Simulation summary

[PBE] α-cristobalite GeO2 (P41212): volume = 15.7 A^3/atom; vs lab value: GeO2 (P42/mnm): volume = 9.22 Å³/atom (diffraction)